Simulation summary

GW (G0W0@PBE) run on Al2AsP (R3m) finished: calculated minimum direct band gap = 2.965 eV
PET-OMAD-S+D3(BJ) (machine-learned potential) run on Sb2As2Se3Te3 (Pm), +2.4% uniaxial strain parallel to [100] finished: E(ε) − E(0) = 1.464 meV/atom, uniaxial stress σ (positive in tension) = 0.758 GPa
RPBE run on ScCo6InN2 (P4/mmm), -3% biaxial strain in the (001) plane finished: net spin moment = 0.51 Bohr magnetons per atom
PET-MAD-S 1.6+D3(BJ) (machine-learned potential) run on 1T-HfSe2, (0001) biaxial strain, ε = -1% finished: cell volume per atom = 24.7 A^3/atom
DFT-PBE run on otavite (CdCO3), (10-10) biaxial strain, ε = +1.5% finished: effective mass of electrons = 0.56 m_0
DFT (LDA) run on WRu (P-6m2) finished: near-Fermi-level density of states (DOS, window half-width ≈ 0.2 eV) = 0.781 states/eV per atom, average Fermi velocity = 5.283 10⁵ m/s
HSE06@PBE run on CaSn3O4, 2D sheet, ε_biax = +3% in plane (remark: doubtful) finished: ionisation energy = 5.64 eV
DFT (LDA) run on TaPbSe2 (P-6m2), -3% uniaxial strain along [11-20] finished: cell volume per atom = 22.8 A^3/atom; vs lab value: unstrained TaPbSe2 (P-6m2): volume = 23.96 Å³/atom (diffraction)